Calculated properties

When Rb3Sb2Br9 [P-3m1] is calculated with LDA, the unit-cell parameter a is 7.535 angstrom and the unit cell dimension c is 9.415 angstrom. Measurements on Rb3Sb2Br9 (P-3m1) find a = 7.939, c = 9.718 Å (diffraction).
When scheelite-type SrMoO4 [I41/a] is calculated with BEEF-vdW, the enthalpy of formation is -2.63 eV/atom. When it is measured, the formation enthalpy is -371.3 kcal/mol (298 K).
When matlockite-type strontium fluorochloride [P4/nmm, tetragonal] is calculated with PBE0, the calculated band gap Eg is 8.11 eV.
When scheelite calcium tungstate is calculated with vdW-DF2, the calculated band gap Eg is 3.90 eV.